DFT results

Formula & Space group & System & measured & Method & Remark & Result \\
\hline
Mo2SeTe3 & Pmn21 & - & - & rev-vdW-DF2 & - & a-axis lattice constant 3.486 Å; b lattice parameter 6.033 Å; unit-cell parameter c 13.93 Å; theoretical density 7.411 g/cc; mean NN distance 2.641 Å; average interlayer spacing 6.964 Å \\
Cu1 O2 Sn1 & P4mm, #99 & two-dimensional (2D) nanosheet, 4 layers & - & PBE+D3(BJ) & - & mean NN distance 2.030 Å; height difference Δz between the highest and lowest atoms 14.07 Å; average interlayer spacing 4.181 Å \\
InGaTe2 & R-3m & - & - & PBE+D3(BJ) & - & average DOS within approximately ±0.4 eV of the Fermi level 0.402 states/eV per atom \\
Ge2Si3C3Sn2 & R3m & (11-20) surface, 7.3 Å film & - & r2SCAN & - & ionization energy 4.62 eV \\
N3 Nb1 Ti1 Zr1 & Imm2, #44 & (010) surface plane, 4.4 Å film & - & PBEsol & - & E$_{surf}$ 1.50 J/m² \\
Al2 Co1 Cu1 & P4/mmm, #123 & (110) surface plane, 12.2 Å film & - & PBEsol & - & average DOS within approximately ±0.2 eV of the Fermi level 0.493 states/eV per atom; spin polarisation of the electronic states near the Fermi level -12.68 %; maximum atom-resolved spin moment 0.486 μB \\
PbBi & - & (010) film, about 13 Å thick (on the ordered crystal's own axes) & - & PBE+D3(BJ) & - & work function Φ 3.90 eV \\
NaTl (sodium thallide) & Pm-3m, #221 & (110) surface plane, 16.3 Å film & - & PBE+D3(BJ) & - & work function Φ 2.87 eV \\
Co1 Fe2 Ni1 & P4/mmm, #123 & Li replacing Ni (Li$_\text{Ni}$), 25% Li & - & LDA & - & spin polarisation of the electronic states near the Fermi level -57.55 %; total magnetic moment per cell 28.8 μB; maximum atom-resolved spin moment 2.481 μB \\
Ag2 Bi1 In1 Li4 & R3m, #160 & (11-20) surface plane, 7.0 Å film & - & MACE-MPA-0 (machine-learned potential) & - & E$_{surf}$ 0.53 J/m² \\
Bi3 Ge1 Sb1 Te7 & P3m1, #156 & - & - & PBE0 & - & calculated max. energy gap near E$_F$ 1.181 eV; calculated E$_{gap}$ (HOMO-LUMO) 1.181 eV \\
gray tin (tin) & - & (110) surface plane, 4.7 Å film, hydrogen-capped & - & PBE & - & ionization energy 4.95 eV \\
tetradymite (Bi2Te2S) & R-3m & sheet, 2 layers & - & HSE06 & - & conduction band minimum below the vacuum level 4.49 eV \\
Al1 In1 P1 Sb1 & R3m, #160 & Si replacing P (Si$_\text{P}$), 1 in 7 & - & TPSS & - & calculated max. energy gap near E$_F$ 0.403 eV; calculated E$_{gap}$ (HOMO-LUMO) 0.000 eV \\
ordered PtS$_{0.25}$Se$_{1.75}$ & Pm, #6 & two-dimensional (2D) nanosheet, 1 layer & - & PBE+D3(BJ) & - & calculated E$_g$^dir 1.533 eV \\
Na2TaNbO6 & R3 & - & - & MACE-MPA-0 (machine-learned potential) & - & VRH shear modulus G 57.57 GPa; E$_{Hill}$ 147.2 GPa; elastic stiffness c11 208.3 GPa; elastic stiffness c12 68.73 GPa; elastic stiffness c13 64.07 GPa; elastic stiffness c33 186.6 GPa \\
Li1 Zn3 & P6$_3$/mmc, #194 & Ag replacing Zn (Ag$_\text{Zn}$), 8.33% Ag & - & PBEsol & doubtful: the k-mesh, or the interpolation on it, may be too coarse & average DOS within approximately ±0.4 eV of the Fermi level 0.265 states/eV per atom \\
WMoTe4 & P-6m2 & Bi substituting for Te (next to 3 W), 25% Bi & - & r2SCAN & - & calculated E$_{gap}$ (HOMO-LUMO) 0.000 eV \\
Ge1 S1 Se1 & I2$_1$2$_1$2$_1$, #24 & - & - & PBEsol & - & electron band mass 0.51 m₀ \\
CuAuAgSn & F-43m & - & - & PBEsol & - & average volume per atom 17.1 Å^3/atom \\
As2 Ga1 Li1 Na2 & Cmce, #64 & - & a = 12.051, b = 14.034, c = 5.908 Å (diffraction, on the paper's own axes) & PBE & - & a-axis lattice constant 12.19 Å; b lattice parameter 14.19 Å; unit-cell parameter c 5.915 Å \\
ordered Al$_{0.5}$In$_{0.5}$N & Cm, #8 & - & - & PBE & - & average volume per atom 13.1 Å^3/atom \\
Nb3 Zr1 & Cmmm, #65 & (010) surface plane, 7.2 Å film & - & PBEsol & - & work function Φ 4.55 eV \\
Li5CdAg6Sn4 & Fmm2 & - & - & PET-MAD-S 1.6 (machine-learned potential) & - & heat of formation -0.19 eV per atom \\